Computed values

Crystal, Space group, Case, Functional, Remark, Electron affinity [eV], measured
α-GeSe, Pnma, "sheet, 4 layers", rev-vdW-DF2, -, 3.9, GeSe (Pnma): electron affinity 4.27 eV (ionisation energy less the band gap)
MoSeTe, R3m, "sheet, 1 layer", PBE+D3(BJ), doubtful, 3.4, -
rock-salt PbSe, Fm-3m, "(110) surface, 17.4 Å film", HSE06@PBE, -, 3.8, PbSe (Fm-3m): electron affinity 4.2 eV
InTe, -, sheet, AM05, -, 3.6, -